Calculated properties

| Compound | Space group | System | Theory | Remark | Result | expt. |
|---|---|---|---|---|---|---|
| Mg₂C₃ (magnesium sesquicarbide) | C2/m | tungsten at the magnesium position (W_Mg), 1 out of 16 | r²SCAN | - | net spin moment of the cell 2 μB | - |
| cesium indium vanadium chloride CsInVCl₆ | P312 | - | PBEsol | not the ground state | shear modulus (Hill average) 7.68 GPa; Young's modulus (Hill average) 20.23 GPa; elastic constant C11 36.96 GPa; elastic constant C12 16.84 GPa; elastic constant C13 11.44 GPa; elastic constant C33 21.26 GPa | - |
| Au-Sn-Bi compound AuSnBi | R3 | - | MACE-MPA-0 (machine-learned potential) | - | bulk modulus 44 GPa | - |
| AgSbS2 | P-1 | Cd substituting for Ag (2-fold site), 1 in 8 | HSE06 | - | theoretical widest gap near the Fermi level 1.775 eV; theoretical gap between filled and empty levels 0.000 eV | undoped AgSbS2 (miargyrite, monoclinic, Cc): band gap = 1.72 eV (powder, diffuse reflectance spectroscopy) |
| TaWSe4 | Pmma | sheet, 1 layer | r²SCAN | - | density of states within about 0.2 eV of the Fermi level 0.453 states/eV per atom | - |
| F₈Ge₂Zr | C2/m | oxygen at the fluorine position (O_F) (site 3 of 3), 1 out of 32 | HSE06 | doubtful: it includes the strain energy of another functional's geometry | substitution energy 2.3 eV | - |
| Hf₃NSi | Cmcm | - | PET-MAD-S 1.6 (machine-learned potential) | - | volume 16 Å³/atom | - |
| ordered Hf₀.₅Ti₁.₅NiSi₂ | Amm2 | - | HISS | - | theoretical band gap 0.0 eV | - |
| calcium tungsten oxide Ca₂WO₅ | C2 | - | PBEsol | - | energy of formation -2.8 eV/atom | - |
| Ag-Al compound AgAl₅ | P4/mmm | neutral hydrogen interstitial (Hᵢ), 24-atom supercell, Al-rich conditions | r²SCAN | - | defect formation energy 0.7 eV | - |
| Ti4C3O | Cmmm | neutral O vacancy, 32-atom cell | AM05 | - | density of states within about 0.4 eV of the Fermi level 0.316 states/eV per atom | - |
| Ta-Au compound Ta₈Au | I4/mmm | (001) facet, t_film = 3.4 Å | PBEsol | - | density of states within about 0.2 eV of the Fermi level 1.442 states/eV per atom | - |
| ordered MoS₁.₅Te₀.₂₅Se₀.₂₅ | P1 | - | BEEF-vdW | doubtful: it includes the strain energy of another functional's geometry | energy of mixing from Mo2S3Te and Mo2S3Se in the Cm structure -0.433 meV/atom | - |
| Ca-Zn-Ga compound CaZn₃Ga | I4mm | indium at the gallium position (In_Ga), 1 out of 5 | r²SCAN+SOC | - | density of states within about 0.4 eV of the Fermi level 0.381 states/eV per atom | - |
| tantalum niobium indium carbide TaNbInC | P6̄m2 | (112̄0) facet, t_film = 6.3 Å | HISS | - | work function 3.8 eV | - |
| TaNb2W2Si10 | Fmmm | - | PET-OMat-S (machine-learned potential) | - | bulk modulus 184 GPa | - |
| rock-salt cadmium(II) oxide | - | copper at the cadmium position (Cu_Cd), 1 out of 16 | r²SCAN | - | lattice constant a 4.687 Å; mean distance from the doped site to its 6 nearest neighbours 2.223 Å; change in volume per atom -1.233 % | - |
| Cl₂Cs₂F₄Pt | I4/mmm | - | r²SCAN | - | mean electron mass 0.87 m_e | - |
| YSc5Ga2N8 | Cm | Zn substituting for Ga (6-fold site), 1 in 6 | HSE06 | - | theoretical widest gap near the Fermi level 1.672 eV; theoretical gap between filled and empty levels 0.000 eV | - |
| TaMoN | Cm | (010) surface, 5.9 Å film | HSE06 | doubtful: the cells may differ in a second way, such as a distortion that only some of them made, so their differences needn't come from the stated change | density of states within about 0.2 eV of the Fermi level 0.412 states/eV per atom | - |
| MgLaAgIn | F-43m | (110) surface, 7.7 Å film | r²SCAN+SOC | - | surface energy 0.8 J/m2 | - |
| Heusler Co₂GeMn | - | aluminum at the manganese position (Al_Mn), 25% Al-doped | LDA+SOC | - | density of states within about 0.4 eV of the Fermi level 0.528 states/eV per atom; net spin moment of the cell 16.04 μB; largest spin moment on one atom 2.934 μB; largest orbital moment on one atom, in size 0.028 μB | - |
| lead tin selenide PbSn₄Se₅ | C2/m | - | MACE-MPA-0 (machine-learned potential) | without LO-TO splitting | top optical phonon 135 cm-1 | - |
| K2YO6I | Fm-3m | - | PBEsol | - | mean electron mass 0.54 m_e | - |
| scheelite-type calcium tungsten oxide | - | - | PET-OMat-S (machine-learned potential) | - | volume 14 Å³/atom | volume = 13.04 Å³/atom (298 K, diffraction) |
| ordered Mg₀.₅Cd₀.₂₅Zn₀.₂₅Te | R3m | - | r²SCAN | - | mean electron mass 0.16 m_e | - |
| (112̄0) ordered In₀.₂Al₀.₈P₀.₆Sb₀.₄ surface | R3m | t_film = 6.2 Å | WC | doubtful: it includes the strain energy of another functional's geometry | surface energy 0.7 J/m2 | - |
| LiBa2CuP2 | P-6m2 | (11-20) surface, 8.6 Å film | r²SCAN+D3(BJ) | - | theoretical smallest direct gap 1.090 eV | - |
| tantalum niobium vanadium nitride TaNb₂VN₄ | P6̄m2 | (112̄0) facet, t_film = 7.2 Å | r²SCAN | doubtful | work function 4.1 eV | - |
| Sr2AlNbO6 | Fm-3m | Be substituting for Al, 1 in 4 | DD-RSH-CAM | - | theoretical gap between filled and empty levels 0.000 eV; largest spin moment on one atom 0.083 μB | - |
| L10 HgPt | - | - | WC | - | density of states within about 0.2 eV of the Fermi level 0.271 states/eV per atom; mean Fermi velocity 10.38 10⁵ m/s | - |
| Sr-Mg-La-In compound SrMgLaIn | P4mm | - | rVV10 | doubtful: it includes the strain energy of another functional's geometry | energy of formation -0.3 eV/atom | - |